{"formula": "HfNRu", "sg": "P3m1", "xc": "DFT (PBEsol)", "elastic Debye temperature [K]": 331.3}
{"formula": "B2NP", "sg": "P-4m2", "case": "(001)-plane biaxial strain: -1.5%", "xc": "r2SCAN meta-GGA", "hole mass (harmonic mean over directions) [m_e]": 0.294, "energy relative to the unstrained cell [meV/atom]": 6.883, "mean in-plane stress, positive in tension [GPa]": -8.404}
{"formula": "Al3As2GaSb2", "sg": "P-4m2", "xc": "DFT (PBEsol)", "mean electron mass [m_e]": 0.08}
{"formula": "wurtzite ZnTe", "sg": "P63mc", "case": "at 4.5 GPa", "xc": "PET-OMAD-S (machine-learned potential)", "shear modulus (Hill average) [GPa]": 23.38, "Young's modulus (Hill average) [GPa]": 63.12, "elastic constant C11 [GPa]": 103.2, "elastic constant C12 [GPa]": 58.88, "elastic constant C13 [GPa]": 45.91, "elastic constant C33 [GPa]": 123.4, "measured": "ZnTe (F-43m) at ambient pressure: shear modulus = 23.5 GPa, Young's modulus = 61.1 GPa"}
{"formula": "fergusonite LaNbO4", "sg": "C2/c", "xc": "DFT (PBEsol)", "theoretical smallest direct gap [eV]": 3.784, "measured": "band gap = 4.35 eV (monoclinic fergusonite, powder, UV-vis diffuse reflectance)"}
{"formula": "wurtzite AlN", "sg": "P63mc", "case": "-1% biaxial strain in the (0001) plane", "xc": "DFT (PBEsol)", "lattice constant a [Å]": 3.084, "lattice constant c [Å]": 5.018, "density [g/cm³]": 3.294, "mean distance to the nearest neighbour [Å]": 1.881, "shortest distance from Al to its first shell of neighbours [Å]": 1.881, "longest distance from Al to its first shell of neighbours [Å]": 1.901, "measured": "unstrained AlN (P63mc): density = 3.255 g/cm³ (ceramic, 98-99.8% purity); unstrained AlN (wurtzite, P63mc): a = 3.112 Å (300 K)"}
{"formula": "fluorite-type NiSi2", "case": "-1.5% uniaxial deformation along [001]", "xc": "DFT (PBE)", "density of states within about 0.2 eV of the Fermi level [states/eV per atom]": 0.298, "mean Fermi velocity [10⁵ m/s]": 6.832, "Drude plasma energy (mean over directions) [eV]": 5.657, "Drude plasma energy (in the basal plane) [eV]": 5.696, "Drude plasma energy (along c) [eV]": 5.578, "resistivity times mean free path, ρλ (mean over directions) [10⁻¹⁶ Ω m²]": 12.52, "measured": "unstrained NiSi2 (Fm-3m): plasma energy = 4.6 eV (Drude fit to optical constants); unstrained NiSi2 (Fm-3m): plasma energy = 4.6 eV"}
{"formula": "AuMg", "sg": "Pm-3m", "case": "lattice parameters set to MgPd values", "xc": "DFT (PBE)", "theoretical band gap [eV]": 0.00}